Calculations on Na₃PaF₈ (sodium octafluoroprotactinate(V)) (space group I4/mmm) (uniaxial [001] strain of +2.4%, laterally clamped) with r2SCAN+rVV10 yield an energy relative to the unstrained structure of 2.391 meV/atom and a uniaxial normal stress (compression negative) of 2.399 GPa.
Calculations on Sc₅PtSb₃ (space group P6₃/mcm) ((0001) biaxial strain, ε = -1.5%) with PBE yield a mean atomic volume of 21.8 Å³/atom.
Calculations on LaYTi2O6 (space group P4/mmm) with SevenNet-0 (machine-learned potential) yield a mean atomic volume of 12.1 Å³/atom.
Calculations on S (sulphur) (space group P3₂21) with HSE06+D3(BJ) yield a calculated minimum direct band gap of 3.180 eV.
Calculations on Sn₂Ge₂SeTe₃ (space group Cm) with r2SCAN yield a calculated minimum direct band gap of 0.608 eV.
With PBE+D3(BJ), we obtain for WTiS2Se2 (space group Cm) a ⟨dNN⟩ (Ti site, 6-fold coordination) of 2.478 Å.
Calculations on Ca₄SbI₅ (space group I4/mmm) with PET-OMAD-S+D3(BJ) (machine-learned potential) yield a wavenumber of the lowest-lying optical phonon at the Brillouin zone centre (negative if imaginary) of 25.78 cm⁻¹.
With PBEsol, we obtain for MgO (magnesia) ((001) biaxial strain, ε = +0.8%) an electron effective mass of 0.34 m_0.
Calculations on Ni₂PCl (space group P-4m2) ((001) biaxial strain, ε = +3%) with WC yield a wavenumber of the lowest-lying optical phonon at the Brillouin zone centre (negative if imaginary) of 105.8 cm⁻¹.
Calculations on CrW₃CN₃ (space group P3m1) with PBEsol yield a crystallographic density Dx of 14.15 g/cm^3, a mean nearest-neighbor separation of 2.131 Å, an a-axis lattice constant of 2.830 Å, a lattice constant c of 11.13 Å and a ⟨dNN⟩ (Cr site, 6-fold coordination) of 2.082 Å.
Calculations on FeSi-type ruthenium monosilicide (space group P2₁3) ((001) biaxial strain, ε = +2%) with PBEsol yield an energy relative to the unstrained structure of 9.528 meV/atom and a mean in-plane normal stress in the tension-positive convention of 5.928 GPa.
With r2SCAN, we obtain for Sr₃PBi (space group P-6m2) a ΔHf of -0.94 eV per atom.
Experimentally, Cd0.5Zn0.5Se (alloy, F-43m) has a band gap of 2.1 eV (experimental value quoted from Adachi's 2009 compilation). Calculations on ordered Cd₀.₅Zn₀.₅Se (space group P3m1) with PBE yield a calculated minimum direct band gap of 0.643 eV.
Calculations on Zr₂SiN₄ (space group Imma) with MACE-MPA-0 (machine-learned potential) yield a wavenumber of the lowest-lying optical phonon at the Brillouin zone centre (negative if imaginary) of 77.47 cm⁻¹.
Calculations on a two-dimensional (2D) nanosheet of MoReS₂Se₂ (isotropic in-plane strain of +0.8%) with PBEsol yield an E_vac − EF of 4.37 eV.
Calculations on Pb2ZrSnO6 (space group I4mm) with PBEsol yield a configurational energy (Pmm2 ordering taken as zero) of -14.57 meV/atom.
Experimentally, HfO2 (P21/c) has a volume of 11.53 Å³/atom (diffraction). With PBE, we obtain for tetragonal hafnia a mean atomic volume of 11.3 Å³/atom.
With PBE, we obtain for SnGeSSe (space group R3m) an orientationally averaged effective hole mass (harmonic average) of 0.259 m_0.
Calculations on a two-dimensional (2D) nanosheet of WTaS₃Se with PET-OMat-S (machine-learned potential) yield an average two-dimensional elastic modulus E2D of 85.82 N/m.
With GFN1-xTB (tight binding), we obtain for Ga₅AlN₆ (space group Cm) a wavenumber of the lowest-lying optical phonon at the Brillouin zone centre (negative if imaginary) of 96.75 cm⁻¹.
Calculations on Cd₂InAl₃O₈ (space group Cm) ((001) biaxial strain, ε = +1.5%) with PBEsol yield an a-axis lattice constant of 18.27 Å, a unit-cell edge length b of 3.249 Å, a lattice constant c of 5.505 Å, a crystallographic density Dx of 5.621 g/cm^3, a mean nearest-neighbor separation of 1.955 Å and a smallest first-neighbour distance of indium of 2.171 Å.
With r2SCAN+rVV10+SOC, we obtain for a sheet of MoTe2 (remark: without LO-TO splitting) a top zone-centre optical mode of 294 cm⁻¹.
With PBEsol, we obtain for Sc₂In₂BN₅ (space group Cm) a wavenumber of the lowest-lying optical phonon at the Brillouin zone centre (negative if imaginary) of -313.9 cm⁻¹.
Calculations on TiMoSeS (space group P3m1) (+0.75% uniaxial strain parallel to [11-20]) with LDA yield a DOS near EF (about ±0.2 eV) of 0.670 states/eV per atom, an avg. Fermi velocity vF of 3.879 10⁵ m/s, an energy relative to the unstrained structure of 0.539 meV/atom and a uniaxial normal stress (compression negative) of 1.399 GPa.